DFT results

Within PET-OMat-S (machine-learned potential), rhombohedral CoNi2Al (#160) is found to have a VRH shear modulus G of 75.87 GPa, an E_Hill of 197.1 GPa, a second-order elastic constant C11 of 274.9 GPa, a second-order elastic constant C12 of 114.7 GPa, a second-order elastic constant C13 of 87.05 GPa and a second-order elastic constant C33 of 344.7 GPa.
Within PET-OMat-S+D3(BJ) (machine-learned potential), InN (F-43m) is found to have a VRH shear modulus G of 54.54 GPa, an E_Hill of 143.0 GPa, a second-order elastic constant C11 of 167.3 GPa, a second-order elastic constant C12 of 105.7 GPa, a second-order elastic constant C44 of 79.90 GPa and a Poisson's ratio (Voigt–Reuss–Hill average) of 0.311.
tetragonal Mn3Fe3Ni4 (#123) was studied in MEAM (force field), where its VRH shear modulus G equals 60.79 GPa, its E_Hill equals 162.5 GPa, its second-order elastic constant C11 equals 293.3 GPa, its second-order elastic constant C12 equals 81.23 GPa, its second-order elastic constant C13 equals 120.9 GPa and its second-order elastic constant C33 equals 262.1 GPa.
Within PET-OMAD-S (machine-learned potential), WSnSi (Cm) is found to have a VRH shear modulus G of 118.0 GPa, an E_Hill of 288.3 GPa, a Poisson's ratio (Voigt–Reuss–Hill average) of 0.222, an isotropic aggregate V_P of 5.423 km/s, an aggregate shear-wave velocity V_S of 3.242 km/s and a θ_D^el of 421.2 K.
hexagonal Cr3Fe3Ge2 (#187) was studied in MACE-MPA-0 (machine-learned potential), where its VRH shear modulus G equals 53.80 GPa, its E_Hill equals 143.8 GPa, its second-order elastic constant C11 equals 238.3 GPa, its second-order elastic constant C12 equals 134.6 GPa, its second-order elastic constant C13 equals 84.87 GPa and its second-order elastic constant C33 equals 240.9 GPa.
Within MACE-MPA-0 (machine-learned potential), orthorhombic CsCNO (#62) is found to have a VRH shear modulus G of 2.51 GPa, an E_Hill of 7.10 GPa, a Poisson's ratio (Voigt–Reuss–Hill average) of 0.416, an isotropic aggregate V_P of 2.460 km/s, an aggregate shear-wave velocity V_S of 0.933 km/s and a θ_D^el of 107.5 K.
trigonal Pt9Al2Ge (#164) was studied in SevenNet-l3i5 (machine-learned potential), where its VRH shear modulus G equals 62.03 GPa, its E_Hill equals 169.7 GPa, its second-order elastic constant C11 equals 306.8 GPa, its second-order elastic constant C12 equals 173.0 GPa, its second-order elastic constant C13 equals 165.8 GPa and its second-order elastic constant C33 equals 304.3 GPa.
Within PET-OMAD-S (machine-learned potential), cubic Na3SbSe4 (#217) is found to have a VRH shear modulus G of 6.95 GPa, an E_Hill of 18.77 GPa, a second-order elastic constant C11 of 35.60 GPa, a second-order elastic constant C12 of 13.58 GPa, a second-order elastic constant C44 of 5.06 GPa and a Poisson's ratio (Voigt–Reuss–Hill average) of 0.350.
tetragonal Zn2SeTe (#115) was studied in PET-OMat-S (machine-learned potential), where its VRH shear modulus G equals 23.24 GPa, its E_Hill equals 59.96 GPa, its second-order elastic constant C11 equals 86.38 GPa, its second-order elastic constant C12 equals 19.50 GPa, its second-order elastic constant C13 equals 37.45 GPa and its second-order elastic constant C33 equals 66.21 GPa.
tetragonal BaSrGe2O6 (#123) was studied in r2SCAN meta-GGA, where its VRH shear modulus G equals 128.5 GPa, its E_Hill equals 311.7 GPa, its second-order elastic constant C11 equals 300.5 GPa, its second-order elastic constant C12 equals 123.5 GPa and its second-order elastic constant C13 equals 119.5 GPa.
tetragonal TiWCoAl5 (#123) was studied in EAM (force field), where its VRH shear modulus G equals 35.49 GPa, its E_Hill equals 96.94 GPa, its second-order elastic constant C11 equals 154.2 GPa, its second-order elastic constant C12 equals 118.3 GPa, its second-order elastic constant C13 equals 101.3 GPa and its second-order elastic constant C33 equals 138.6 GPa.
Within GFN1-xTB (tight binding), tetragonal Pb4SeSTe2 (#123) is found to have a VRH shear modulus G of 46.38 GPa, an E_Hill of 120.3 GPa, a second-order elastic constant C11 of 309.3 GPa, a second-order elastic constant C12 of -7.05 GPa, a second-order elastic constant C13 of -4.36 GPa and a second-order elastic constant C33 of 300.4 GPa.
Within GGA-PBE, CsCl-type TiZn is found to have a VRH shear modulus G of 43.47 GPa, an E_Hill of 115.1 GPa, a second-order elastic constant C11 of 125.3 GPa, a second-order elastic constant C12 of 100.5 GPa, a second-order elastic constant C44 of 93.66 GPa and a Poisson's ratio (Voigt–Reuss–Hill average) of 0.324.
Within PET-OMat-S (machine-learned potential), orthorhombic GaVO4 (#65) is found to have a VRH shear modulus G of 100.2 GPa and an E_Hill of 252.0 GPa.
Within GFN1-xTB (tight binding), monoclinic Ga4AlN5 (#8) is found to have a VRH shear modulus G of 53.90 GPa and an E_Hill of 136.6 GPa.
Within MACE-MPA-0 (machine-learned potential), rhombohedral Y2TlGaO6 (#146) is found to have a VRH shear modulus G of 48.15 GPa, an E_Hill of 129.3 GPa, a second-order elastic constant C11 of 231.0 GPa, a second-order elastic constant C12 of 123.4 GPa, a second-order elastic constant C13 of 96.37 GPa and a second-order elastic constant C33 of 168.6 GPa.
Within MACE-MPA-0 (machine-learned potential), gamma′-Fe4C (#221) is found to have a VRH shear modulus G of 103.5 GPa, an E_Hill of 270.3 GPa, a second-order elastic constant C11 of 404.4 GPa, a second-order elastic constant C12 of 144.8 GPa and a second-order elastic constant C44 of 88.95 GPa.
trigonal YScAlN3 (#156) was studied in PET-OMat-S (machine-learned potential), where its VRH shear modulus G equals 105.5 GPa, its E_Hill equals 266.0 GPa, its second-order elastic constant C11 equals 341.6 GPa, its second-order elastic constant C12 equals 127.6 GPa, its second-order elastic constant C13 equals 82.56 GPa and its second-order elastic constant C33 equals 401.1 GPa.
trigonal Te (#152) was studied in PBE+D3, where its VRH shear modulus G equals 20.81 GPa, its E_Hill equals 51.01 GPa, its second-order elastic constant C11 equals 47.24 GPa, its second-order elastic constant C12 equals 11.34 GPa, its second-order elastic constant C13 equals 26.16 GPa and its second-order elastic constant C33 equals 74.04 GPa. In experiments on Te (P3121), the shear modulus is 16 GPa (trigonal), the Young's modulus is 41.369 GPa, the C11 is 32.6 GPa (at room temperature, on a single crystal), the C12 is 9.1 GPa (single crystal), the C13 is 25.7 GPa (single crystal) and the C33 is 71 GPa (single crystal).
Within PET-OMat-S (machine-learned potential), Pd3Au5 (P4mm) is found to have a VRH shear modulus G of 26.02 GPa, an E_Hill of 73.78 GPa, a second-order elastic constant C11 of 179.5 GPa, a second-order elastic constant C12 of 120.8 GPa, a second-order elastic constant C13 of 144.8 GPa and a second-order elastic constant C33 of 165.4 GPa.
monoclinic BaSr2Zn3O6 (#5) was studied in MACE-MPA-0 (machine-learned potential), where its VRH shear modulus G equals 29.13 GPa, its E_Hill equals 78.17 GPa, its Poisson's ratio (Voigt–Reuss–Hill average) equals 0.342, its isotropic aggregate V_P equals 4.879 km/s, its aggregate shear-wave velocity V_S equals 2.392 km/s and its θ_D^el equals 314.6 K.
Within MACE-MPA-0 (machine-learned potential), SnGe9 (R3m) is found to have a VRH shear modulus G of 35.20 GPa, an E_Hill of 90.17 GPa, a second-order elastic constant C11 of 120.2 GPa, a second-order elastic constant C12 of 44.60 GPa, a second-order elastic constant C13 of 39.20 GPa and a second-order elastic constant C33 of 131.0 GPa.
rhombohedral Li7TaS6 (#146) was studied in MACE-MPA-0 (machine-learned potential), where its VRH shear modulus G equals 20.28 GPa, its E_Hill equals 52.11 GPa, its second-order elastic constant C11 equals 63.57 GPa, its second-order elastic constant C12 equals 31.31 GPa, its second-order elastic constant C13 equals 24.63 GPa and its second-order elastic constant C33 equals 74.60 GPa.
trigonal Cd2ZnS3 (#156) (same cell size and shape as Cd2ZnSe3) was studied in MACE-MPA-0 (machine-learned potential), where its VRH shear modulus G equals 16.29 GPa, its E_Hill equals 40.30 GPa, its second-order elastic constant C11 equals 47.75 GPa, its second-order elastic constant C12 equals 18.03 GPa, its second-order elastic constant C13 equals 8.49 GPa and its second-order elastic constant C33 equals 64.70 GPa.
Within PET-MAD-S 1.6+D3(BJ) (machine-learned potential), InGa3S4 (P3m1) is found to have a VRH shear modulus G of 21.37 GPa, an E_Hill of 53.89 GPa, a second-order elastic constant C11 of 107.8 GPa, a second-order elastic constant C12 of 35.42 GPa, a second-order elastic constant C13 of 12.79 GPa and a second-order elastic constant C33 of 43.25 GPa.
ScAl3C3 (P63/mmc) was studied in PET-MAD-S 1.6 (machine-learned potential), where its VRH shear modulus G equals 133.6 GPa, its E_Hill equals 310.6 GPa, its second-order elastic constant C11 equals 339.9 GPa, its second-order elastic constant C12 equals 89.15 GPa, its second-order elastic constant C13 equals 60.41 GPa and its second-order elastic constant C33 equals 287.6 GPa.
tetragonal MnCoNi6 (#123) was studied in PET-OMat-S (machine-learned potential), where its VRH shear modulus G equals 91.07 GPa, its E_Hill equals 234.0 GPa, its second-order elastic constant C11 equals 253.0 GPa, its second-order elastic constant C12 equals 144.4 GPa, its second-order elastic constant C13 equals 145.5 GPa and its second-order elastic constant C33 equals 252.3 GPa.
Within MACE-MPA-0 (machine-learned potential), Fe7Co (C2/m) is found to have a VRH shear modulus G of 99.71 GPa, an E_Hill of 258.9 GPa, a Poisson's ratio (Voigt–Reuss–Hill average) of 0.298, an isotropic aggregate V_P of 6.629 km/s, an aggregate shear-wave velocity V_S of 3.555 km/s and a θ_D^el of 518.6 K.
tetragonal In2NAs (#115) was studied in PET-MAD-S 1.6 (machine-learned potential), where its VRH shear modulus G equals 32.77 GPa, its E_Hill equals 87.28 GPa, its second-order elastic constant C11 equals 146.3 GPa, its second-order elastic constant C12 equals 44.82 GPa, its second-order elastic constant C13 equals 70.85 GPa and its second-order elastic constant C33 equals 113.0 GPa.
Within SevenNet-l3i5 (machine-learned potential), rhombohedral CaSc2SnO6 (#148) is found to have a VRH shear modulus G of 65.09 GPa, an E_Hill of 165.7 GPa, a second-order elastic constant C11 of 238.8 GPa, a second-order elastic constant C12 of 93.71 GPa, a second-order elastic constant C13 of 59.95 GPa and a second-order elastic constant C33 of 199.1 GPa.
Within MACE-MPA-0 (machine-learned potential), tetragonal VNb2CN2 (#107) is found to have a VRH shear modulus G of 109.3 GPa, an E_Hill of 289.1 GPa, a second-order elastic constant C11 of 443.1 GPa, a second-order elastic constant C12 of 257.8 GPa, a second-order elastic constant C13 of 176.0 GPa and a second-order elastic constant C33 of 366.7 GPa.
monoclinic MgReS4 (#10) was studied in PET-OMat-S (machine-learned potential), where its VRH shear modulus G equals 42.97 GPa and its E_Hill equals 110.8 GPa.